Computed values

We ran PET-OMat-S (machine-learned potential) on ordered Sn0.5Si0.5O2 (C2) (uniaxially strained by +2% along [100]) and found that its total energy per atom referenced to zero strain is 0.785 meV/atom and its uniaxial stress (+ tensile, − compressive) is 0.684 GPa.
When ordered MgS0.25Te0.75 (P-4m2) is calculated with PBE, the V/N is 31 A^3/atom.
We ran PBE+D3(BJ) on GaAlP2 (R3m) (+2% biaxial strain in the (11-20) plane) (remark: doubtful) and found that its average electron effective mass is 0.41 m₀.
When zinc-blende manganese mononitride (ε_biax = +2% in the (110) plane, all other strains zero) is calculated with r2SCAN, the theoretical energy gap is 0.2 eV.
We ran r²SCAN+SOC on Li2BC2 (I4/mmm) (lattice parameters set to Ga2BC2 values) and found that its density of states within about 0.2 eV of the Fermi energy is 0.444 states/eV per atom.
We ran r2SCAN on Si3GeSn2 (Imm2) (under biaxial strain of +2% in the (001) plane) and found that its V/N is 26 A^3/atom.
When Cu3ScSe3 (R-3) (under biaxial strain of +3% in the (0001) plane) is calculated with PBE0, the theoretical lowest direct band-gap energy E_dir is 2.772 eV.
When Ti3ZnLa2O10 (I-4m2) (under biaxial strain of +0.5% in the (001) plane) is calculated with SevenNet-l3i5 (machine-learned potential), the V/N is 13 A^3/atom.
We ran PBEsol on AlBNAs (R3m) and found that its E_f is -0.3 eV per atom.
We ran WC on ZnAg (P4/mmm) (input structure: Cmmm, No. 65) (remark: doubtful) and found that its average v_F is 14.09 10⁵ m/s.
We ran PET-OMAD-S (machine-learned potential) on AgCu2Sn (Pmn21) (+1% biaxial strain in the (001) plane) and found that its total energy per atom referenced to zero strain is 1.312 meV/atom and its half-trace of the in-plane stress tensor (compression negative) is 1.439 GPa.
We ran SevenNet-l3i5 (machine-learned potential) on CoMnTe2 (Pmma) (under biaxial strain of -3% in the (001) plane) and found that its V/N is 17 A^3/atom.
As measured, unstrained PbTiO3 (macedonite, tetragonal perovskite, P4mm) has a density of 7.82 g/cm³. As measured, unstrained PbTiO3 (tetragonal perovskite, P4mm) has a = 3.896, c = 4.144 Å (298 K). We ran PBEsol on macedonite (PTO) (under biaxial strain of +1.5% in the (100) plane) and found that its cell parameter along the c axis is 4.273 Å, its ρ_calc is 7.814 g/cm³, its mean nearest-neighbor separation is 1.993 Å, its minimum distance from Ti to its nearest neighbors is 1.763 Å and its longest Ti bond length in the first coordination shell is 2.000 Å.
When ordered Ge0.5Si0.5O2 (C2) (uniaxially strained by +3% along [001]) is calculated with GLLB-SC, the average electron effective mass is 0.70 m₀.
When SnSi2O6 (C222) (+3% biaxial strain in the (100) plane) is calculated with r2SCAN (remark: doubtful), the reciprocal of the direction-averaged inverse hole effective mass is 2.229 m₀.
We ran r2SCAN on MoZrSr3O7 (I4mm) (lattice parameters set to Sr3TiMoO7 values) and found that its density of states within about 0.4 eV of the Fermi energy is 0.216 states/eV per atom.
When Ta3SbO10 (Pmm2) is calculated with PBEsol, the average electron effective mass is 0.61 m₀.
Experimentally, Mg0.5Zn0.5O (alloy) has a band gap of 4.5 eV (film). We ran HSE06@PBE on ordered Mg0.5Zn0.5O (Cm) and found that its theoretical energy gap is 3.9 eV.
In experiments on Ge0.25Si0.75 (diamond-type random alloy, Fd-3m), the highest zone-centre phonon is 502 cm⁻¹ (film, 300 K, Raman scattering). When ordered Ge0.25Si0.75 (Fmm2) is calculated with GFN1-xTB (tight binding) (remark: without LO-TO splitting), the highest-frequency Γ mode without LO–TO splitting is 448 cm^-1.
When ordered InSe0.25S0.75 (P-3m1) is calculated with r²SCAN+D3(BJ), the average electron effective mass is 0.17 m₀.
We ran rev-vdW-DF2 on VNbO5 (Cm) (under biaxial strain of +1.5% in the (001) plane) and found that its reciprocal of the direction-averaged inverse hole effective mass is 2.186 m₀.
We ran PBEsol on PbSi3C4 (P-43m) and found that its E_f is 0.3 eV per atom.
When A15 Mo3Ga (Pm-3n) is calculated with PBE, the density of states within about 0.2 eV of the Fermi energy is 0.459 states/eV per atom.
When cubic Laves phase LuAl2 (Fd-3m) (-0.75% biaxial strain in the (001) plane) is calculated with r2SCAN, the density of states within about 0.2 eV of the Fermi energy is 0.538 states/eV per atom.